Lu6UO12 (R-3) | DFT-r2SCAN | κ<sub>L</sub> along a at 300 K (BTE, r2SCAN): 4.58 W/m·K | κ<sub>L</sub> along b at 300 K (r2SCAN, phonon BTE): 4.58 W/m·K | lattice contribution to the c-axis thermal conductivity at 300 K from Boltzmann transport theory at the r2SCAN level: 6.28 W/m·K | MFP below which phonons contribute 50% of κ<sub>lat</sub> at 300 K (r²SCAN, BTE): 70.6 nm | Γ<sub>4ph</sub>/Γ<sub>total</sub> of heat-carrying phonons at 300 K (r2SCAN, BTE): 15.9 % | lattice thermal conductivity along the most conductive direction at 300 K (BTE, r2SCAN): 6.28 W/m·K
Ti3Sn2O10 (Cmm2) | PBEsol, harmonic | PBEsol frequency of the lowest zone-center optical mode (imaginary given as negative): -69 cm-1 | PBEsol wavenumber of the highest mode at q = 0 with no LO-TO correction: 769 cm-1 | lowest phonon frequency at cell-doubling q-points (PBEsol, negative if imaginary): -75 cm-1 | largest imaginary phonon frequency from PBEsol (shown as negative, 0 if none): -75 cm-1 | PBEsol highest phonon frequency ω<sub>max</sub>: 780 cm-1
Ir<sub>3</sub>Y<sub>4</sub>Ge (Amm2) | DFT-r2SCAN | ΔH<sub>f</sub>: -0.88 eV atom⁻¹
Ag<sub>2</sub>KSbS<sub>4</sub> (I-42m) | r2SCAN+rVV10 (remark: with a line 85% as strong at 223 cm⁻¹) | strongest IR peak position: 379 cm-1
FeMg<sub>3</sub>Ge<sub>2</sub>O<sub>8</sub> (Pmc2<sub>1</sub>) | r2SCAN+U | total magnetic moment per atom: 0.00 μB/atom
OsLi<sub>4</sub>H<sub>6</sub> (R-3c), (10-10) surface | DFT-r2SCAN | γ<sub>surf</sub>: 0.71 J/m2
InGa4As5 (Imm2) | r2SCAN+rVV10 | total magnetic moment per atom: 0.00 μB/atom
AlZn (R-3m) | DFT-r2SCAN | ρ<sub>ph</sub>(300 K) along the best-conducting direction (r2SCAN, SOC-corrected where applicable): 3.76 micro-ohm cm
TlTaSe3 (Pnma) | Boltzmann equation in r2SCAN+rVV10 | fraction of the phonon thermal conductivity carried by interband tunneling at 300 K (r2SCAN BTE): 22.49 % | max/min LTC anisotropy at 300 K (DFT-r2SCAN + BTE): 6.07 | minimum over directions of the lattice thermal conductivity κ<sub>l</sub> at 300 K from r2SCAN Boltzmann transport: 0.29 W/m·K | mean fractional phonon linewidth at T = 300 K from r²SCAN Boltzmann transport calculations: 6.53 % | mean κ<sub>lat</sub> at T = 300 K obtained by solving the phonon Boltzmann equation with r2SCAN force constants: 0.79 W/m·K
B2 LuAu (Pm-3m) | DFT-r2SCAN | total magnetic moment per atom: 0.00 μB/atom
MgSr<sub>2</sub>H<sub>6</sub> (P-3) | r2SCAN+rVV10 | ΔH<sub>f</sub>: -0.57 eV atom⁻¹
AlHg<sub>2</sub>CuS<sub>4</sub> (I-4) | DFT-r2SCAN | calculated direct band gap: 0.50 eV
Ni<sub>2</sub>CaSi (P6<sub>3</sub>/mmc) | r2SCAN, from the Fermi surface | mean intraband plasma frequency: 5.36 eV
InZnAgTe<sub>3</sub> (Cm) | Boltzmann equation in r2SCAN | fraction of the phonon thermal conductivity carried by interband tunneling at 300 K (r2SCAN BTE): 2.43 % | maximum-to-minimum directional phonon thermal conductivity ratio at 300 K from the r²SCAN functional: 1.25 | lowest directional κ<sub>L</sub> at 300 K (r2SCAN): 2.28 W/m·K | mean relative phonon linewidth at 300 K (r2SCAN): 2.7 % | mean κ<sub>lat</sub> at T = 300 K obtained by solving the phonon Boltzmann equation with r2SCAN force constants: 2.54 W/m·K
thorium sesquiselenide (R-3m) | r2SCAN+rVV10 | ΔH<sub>f</sub>: -1.82 eV atom⁻¹; vs observed: Th2Se3 (Pnma): formation enthalpy -936 kJ/mol (298 K, static bomb calorimetry)
wurtsalt ZrZnN<sub>2</sub> | Boltzmann equation in the hybrid HSE06 | κ<sub>C</sub>/(κ<sub>P</sub> + κ<sub>C</sub>) at 300 K (phonon BTE, HSE06): 2.48 % | highest-to-lowest directional ratio of lattice thermal conductivity κ<sub>l</sub> at 300 K obtained by solving the BTE with HSE06: 1.06 | phonon thermal conductivity κ<sub>ph</sub> at 300 K in the direction of poorest heat conduction, calculated with HSE06: 8.90 W/m·K | avg. phonon linewidth/frequency (300 K, BTE, HSE06): 2.99 % | average κ<sub>L</sub> at 300 K (HSE06, BTE): 9.25 W/m·K
Be<sub>2</sub>Co<sub>3</sub>Lu (P6/mmm), (30-31) surface | DFT-r2SCAN | γ<sub>surf</sub>: 2.35 J/m2
ruthenium diboride (Pmmn) | DFT-r2SCAN | relative spread of the superconducting gap over the Fermi surface (r2SCAN, with any SOC correction): 149 % | intrinsic London penetration depth from r²SCAN, with any correction for spin-orbit coupling: 64 nm | clean-limit coherence length (r2SCAN, with any SOC correction): 1027 nm | electron–phonon coupling constant times mean square phonon energy (r2SCAN, including any spin–orbit correction): 765 meV² | ω<sub>log</sub> (r2SCAN, with any SOC correction): 30.4 meV
BiSc4Te3 (P63/mmc), no spin | r2SCAN+rVV10 | ΔH<sub>f</sub>: -1.24 eV atom⁻¹
rhombohedral aluminium carbide | DFT-r2SCAN | r2SCAN-calculated ε<sub>inf</sub>: 7.24
SrPb<sub>2</sub>B<sub>2</sub>O<sub>6</sub> (P-3) | G0W0 with spin-orbit coupling | calculated E<sub>g</sub>: 5.30 eV
CaIn2Bi (P4/mmm) | r2SCAN+rVV10 | volume: 27.4 Å³ per atom
YAB (YAl3(BO3)4) (R32) | DFT-HSE06 | calculated E<sub>g</sub>: 7.37 eV; vs observed: optical gap 7.5 eV (ultraviolet transmission cutoff)
ScCuCd2 (I4/mmm) | DFT-r2SCAN | D<sub>calc</sub>: 7.41 g/cm3 | energy relative to competing phases: 41 meV atom⁻¹ | crystal binding energy relative to isolated atoms: 2.73 eV atom⁻¹ | DOS(E<sub>F</sub>): 0.67 per eV per atom